## monoclinic Ta2V2C3(100) surface (C2/m), outermost layer a half-occupied layer of C, subsurface Ta
r²SCAN results
vacuum work function: 5.17 eV

## omega-phase Ti(0001) surface, outermost layer Ti, subsurface 2 Ti
r²SCAN results
vacuum work function: 3.36 eV
experiment: Ti (P63/mmc): work function 4.45 eV ((0001) face)

## cubic Co3Ga(100) surface (Fm-3m), outermost layer a half-occupied layer of Co, subsurface CoGa
r²SCAN results
vacuum work function: 4.65 eV

## orthorhombic YZr3N4(110) surface (Cmmm), outermost layer a half-occupied layer of YZr, subsurface 2 N
r²SCAN results
vacuum work function: 3.67 eV

## Co2Ga2Ge (P-3m1), (10-10) surface, ending in half a plane of Ge over CoGa
r²SCAN results
vacuum work function: 4.68 eV

## triclinic PdNF(101) surface (P-1), outermost layer F, subsurface Pd
r²SCAN+rVV10 results
vacuum work function: 5.19 eV

## Ti6SiN4 (Cmcm), (001) surface, ending in Ti over N
r²SCAN results
vacuum work function: 3.43 eV

## hexagonal LaPd2Ga3(10-11) surface (P6/mmm), outermost layer a half-occupied layer of Pd, subsurface LaGa2
r²SCAN results
vacuum work function: 3.64 eV